Simulation summary

* triclinic C14H12N2Se4 (P-1), under 2 GPa: M06 calculated min. direct gap 1.935 eV
* cubic LiNbRhAl (F-43m): rSCAN calculated min. direct gap 0.917 eV
* orthorhombic B4NP2As (Pmm2): HSE06 calculated min. direct gap 1.047 eV
* wolframite-type ScTaO4, under uniaxial strain of -1.2% in the [010] direction: SCAN calculated min. direct gap 4.572 eV
* rhombohedral MgGeO3 (R3), (0001) biaxial strain, ε = -1.2%: PBEsol calculated min. direct gap 2.837 eV [observed: unstrained MgGeO3 (Pbca): optical gap 5.68 eV (polycrystal, 295 K, diffuse reflectance)]
* Mg2ZrPbO6 (R3), +3% biaxial strain in the (0001) plane, other dimensions held: TASK calculated min. direct gap 3.367 eV
* rutile SnO2 (P4_2/mnm), (100) biaxial strain, ε = -1.5%: vdW-DF3-opt1 calculated min. direct gap 1.213 eV [observed: unstrained SnO2 (P42/mnm): band gap 3.5 eV (approximate)]
* monoclinic Cd8SeS3Te4 (Pm): HSE06 calculated min. direct gap 0.867 eV
* CO2 (Pa-3): HSEsol calculated min. direct gap 8.499 eV
* InGe3O6H3 (R3m): B3LYP calculated min. direct gap 3.988 eV
* triclinic CsB3S5 (P1), under uniaxial strain of -1.5% in the [100] direction: HSE06 calculated min. direct gap 3.534 eV, energy difference ΔE with respect to the unstrained lattice 1.092 meV atom⁻¹, uniaxial stress (tension positive) -0.829 GPa
* monoclinic C12H6N2O2S (P2_1/c), under 2 GPa: PBE0 calculated min. direct gap 3.870 eV
* rhombohedral MgScInSiO6 (R3): AM05 calculated min. direct gap 3.553 eV
* orthorhombic Al4B3Sb7 (Imm2): SCAN calculated min. direct gap 0.388 eV
* tetragonal Zr3GeO8 (I-42m), under uniaxial strain of +1.6% in the [001] direction: PBE0 calculated min. direct gap 6.769 eV
* NaScSSe (R3m), on the lattice of NaYSSe: PBEsol+SOC calculated min. direct gap 1.964 eV
* YAuOS (Cmme), +1% biaxial strain in the (001) plane: B3LYP calculated min. direct gap 1.719 eV
* C (C2/m), +0.5% uniaxial strain along [100]: HSE06 calculated min. direct gap 6.011 eV, harmonic mean of the directional hole effective masses 0.493 m0 [observed: C (diamond, Fd-3m): hole mass 1.1 m_e (single crystal, 1e+16 carriers per cm³, 300 K, type IIb, p-type, optical); unstrained C (diamond, Fd-3m): smallest direct gap 7.12 eV (natural diamond, onset of direct absorption, optical absorption)]
* monoclinic Ti2SnPtS8 (P2/m): r2SCAN+D3(BJ) (remark: doubtful: the gap is so narrow that the bands may be crossed or inverted) calculated min. direct gap 0.727 eV
* rhombohedral PAt3 (R-3): LDA calculated min. direct gap 1.368 eV
* monoclinic Ga2F3 (C2/m), under 8 GPa: LDA calculated min. direct gap 2.768 eV
* triclinic CaAuF5 (P-1): PBE0+SOC calculated min. direct gap 5.502 eV, G_Hill 10.19 GPa, Hill-averaged Young's modulus 24.77 GPa, Poisson's ratio νH in the Hill approximation 0.216, polycrystalline longitudinal sound velocity 2.579 km s⁻¹, transverse sound velocity vt of the polycrystalline aggregate 1.552 km s⁻¹
* C18H14N2O2Te2 (P21/c): LDA calculated min. direct gap 1.666 eV
* orthorhombic C2H6S2 (P2_12_12_1): HISS calculated min. direct gap 6.032 eV, harmonic mean of the directional hole effective masses 3.271 m0